According to HSE06, TaFeRh$_2$ in #123 (remark: doubtful) has a lowest Γ-point phonon frequency excluding acoustic modes (imaginary reported as negative) of 126.4 cm-1.
According to MACE-MPA-0 (machine-learned potential), RbRhSe$_2$ in #166 has a lowest Γ-point phonon frequency excluding acoustic modes (imaginary reported as negative) of 68.25 cm-1.
According to HSE06, ScGa$_2$AlN$_4$ in #111 (-0.8% biaxial strain parallel to (100)) has a calculated direct gap E$_g$,dir of 4.160 eV.
According to PBEsol+D3(BJ), Ag$_4$TeS$_7$ in #1 (remark: doubtful: it includes the strain energy of another functional's geometry) has a formation enthalpy of -0.06 eV per atom.
At the HSE06 level, cubic niobium-tin (uniaxial strain ∥ [111]: -1%) shows a density of states N(E) averaged over approximately E$_F$ ± 0.2 eV of 1.110 states/eV per atom, an energy relative to the unstrained structure of -2.882 meV atom⁻¹ and an axial stress under uniaxial loading (tensile positive) of 1.379 GPa.
According to LDA, 2H-niobium diselenide (+4.5% biaxial strain parallel to (0001)) has a mean atomic volume of 22.3 A^3/atom. In experiments on unstrained NbSe2 (P63/mmc), the volume is 21.44 Å³/atom (diffraction).
According to PBEsol, In3AlAs2Sb2 in P3m1 (remark: without LO-TO splitting) has a highest optical phonon frequency at Γ of 328 cm-1.
According to HSEsol+SOC, InAl$_4$BSb$_6$ in #156 (remark: doubtful: the k-points may have missed a band edge, or a crossing of bands) has a calculated energy band gap of 0.48 eV.
At the LDA level, molybdenum trifluoride in #167 (remark: not the ground state; doubtful: it relaxed to a cell whose proportions differ from the given one's by over 8%) shows a formation enthalpy of -2.30 eV per atom.
According to r2SCAN, Lu$_3$TaO$_7$ in #20 (with the lattice vectors of La$_3$TaO$_7$) (remark: without LO-TO splitting) has a highest optical phonon frequency at Γ of 784 cm-1.
At the HISS level, ScRhGe in #189 shows a calculated energy band gap of 0.00 eV.
At the GFN1-xTB (tight binding) level, WSi5C6 in C222 shows a mean atomic volume of 11.9 A^3/atom.
According to SevenNet-l3i5 (machine-learned potential), Zr4FePd in P4/mmm has a formation enthalpy of -0.31 eV per atom.
At the PBEsol level, Au3In in Pmmn (+0.75% biaxial strain in the (001) plane) shows a mean atomic volume of 18.0 A^3/atom. Experimentally, unstrained Au3In (Pmmn) has a volume of 17.98 Å³/atom (diffraction).
At the PET-MAD-S 1.6+D3(BJ) (machine-learned potential) level, InGa$_3$Te$_{10}$ in #8 shows a formation enthalpy of -0.30 eV per atom.
At the r2SCAN level, Ti$_2$ZnGe$_3$ in #38 (-2% biaxial strain parallel to (100)) shows a largest Ti–ligand distance in the first coordination shell of 3.200 angstrom and a (100) out-of-plane strain of 1.403 %.
At the r2SCAN+SOC level, RbNaIn$_2$Br$_4$ in #10 shows a calculated energy band gap of 2.52 eV.
According to PBEsol, CoNi$_3$S$_4$ in #215 has a total magnetic moment per atom of 0.17 μB/atom.
According to PBEsol, ScNb$_2$Al in #123 has a free-carrier plasma energy in the ab plane of 3.408 eV, an unscreened plasma frequency along c of 3.839 eV, a direction-averaged ρλ of 15.71 10⁻¹⁶ Ω m², a basal-plane ρλ of 16.98 10⁻¹⁶ Ω m² and an out-of-plane (c-axis) ρλ product of 13.67 10⁻¹⁶ Ω m².
At the evGW0@r2SCAN level, GaBNP in #26 (-3.6% [100] uniaxial strain, lateral dimensions fixed) shows a calculated energy band gap of 1.39 eV.
At the HSE06 level, Zr$_2$TiNi in #123 shows a lowest Γ-point phonon frequency excluding acoustic modes (imaginary reported as negative) of 113.4 cm-1.
At the r2SCANh+SOC level, Hg$_2$CdSeTe$_2$ in #44 (external pressure of 3 GPa) shows a mean atomic volume of 30.9 A^3/atom.
At the r2SCAN+rVV10 level, V5Pd in Cmmm shows a formation enthalpy of -0.11 eV per atom.
According to LDA, CaPb2Br6 in R-3m has a formation enthalpy of -1.55 eV per atom.